[r2SCAN+rVV10] Sb(TeO₃)Cl (Pnma): volume per atom = 18.1 Å^3/atom
[r2SCAN+rVV10] InSb₁₋ₓNₓ (x = 0.067) (F4̄3m), disordered solid solution: volume per atom = 32.9 Å^3/atom
[r2SCAN+rVV10] HgAlCl₄ (P1̄): volume per atom = 26.4 Å^3/atom
[r2SCAN] InRhO₃ (R3̄c), disordered solid solution: volume per atom = 11.7 Å^3/atom
[r2SCAN+rVV10] TlOCl (Pmmn): volume per atom = 20.9 Å^3/atom
[r2SCAN] MnCoₓNi₁₋ₓSi (x = 0.25) (Pnma), disordered solid solution: volume per atom = 11.9 Å^3/atom
[r2SCAN] Mo2AlC (R3m): volume per atom = 13.2 Å^3/atom
[r2SCAN+rVV10] CdₓPb₁₋ₓSe (x = 0.944) (P6₃mc), disordered solid solution: volume per atom = 28.8 Å^3/atom
[r2SCAN+rVV10] Cd₈Te₇Se (F4̄3m): volume per atom = 33.8 Å^3/atom
[r2SCAN] (NbₓFe₁₋ₓ)₂O₅ (x = 0.9375) (C2/c), disordered solid solution: volume per atom = 11.9 Å^3/atom
[r2SCAN] CrAs (P6₃/mmc): volume per atom = 16.7 Å^3/atom; vs measured: CrAs (Pnma): volume = 15.57 Å³/atom (diffraction)
[r2SCAN] Al2GeO4F2 (Pnma): volume per atom = 10.1 Å^3/atom; vs measured: volume = 10.11 Å³/atom (302 K, diffraction)
[r2SCAN] Mn0.25Fe0.75CoP (Pnma), random alloy: volume per atom = 10.9 Å^3/atom
[r2SCAN+rVV10] HfNb2Te2 (I4/mmm): volume per atom = 23.0 Å^3/atom
[r2SCAN+U] BaV13O18 (P1): volume per atom = 10.8 Å^3/atom; vs measured: BaV13O18 (R-3): volume = 10.09 Å³/atom (diffraction)
[r2SCAN+rVV10] AgBSe₂ (P2₁): volume per atom = 21.4 Å^3/atom
[r2SCAN+rVV10] BiS2 (C2/m): volume per atom = 24.0 Å^3/atom
[r2SCAN] Y₃Ru₀.₂₅Rh₀.₇₅ (Pnma), disordered solid solution: volume per atom = 27.2 Å^3/atom
[r2SCAN] Zr₆C₃O₂ (C2/m): volume per atom = 13.8 Å^3/atom
[r2SCAN] NbₓV₁₋ₓSi₂ (x = 0.5) (P6₂22), disordered solid solution: volume per atom = 13.6 Å^3/atom
[r2SCAN+rVV10] Bi₂S₂.₂₅Se₀.₇₅ (Pnma), disordered solid solution: volume per atom = 26.0 Å^3/atom
[r2SCAN+rVV10] AgAl(Te₁₋ₓSₓ)₂ (x = 0.25) (I4̄2d), disordered solid solution: volume per atom = 27.6 Å^3/atom
[r2SCAN+rVV10] InZrI₆ (C2): volume per atom = 40.1 Å^3/atom
[r2SCAN] CaBiO3 (R3): volume per atom = 14.8 Å^3/atom
[r2SCAN] SrSiₓGe₁₋ₓO₃ (x = 0.125) (C2/c), disordered solid solution: volume per atom = 15.8 Å^3/atom
[r2SCAN+U] Sr2V0.5Sn0.5O4 (I4/mmm), random alloy: volume per atom = 14.1 Å^3/atom
[r2SCAN] perovskite ZnGeO₃ (Pnma): volume per atom = 9.3 Å^3/atom
[r2SCAN+rVV10] GdI₂Br (C2/m): volume per atom = 41.4 Å^3/atom
[r2SCAN] Cu₂Zn₀.₅Co₀.₅GeS₄ (I4̄2m), disordered solid solution: volume per atom = 18.3 Å^3/atom
[r2SCAN+rVV10] Sr₂PtCu (R3m): volume per atom = 31.5 Å^3/atom
[r2SCAN] V₃AsN (Cmcm): volume per atom = 12.1 Å^3/atom
[r2SCAN] NASICON-type SrMo₂(PO₄)₃: volume per atom = 13.9 Å^3/atom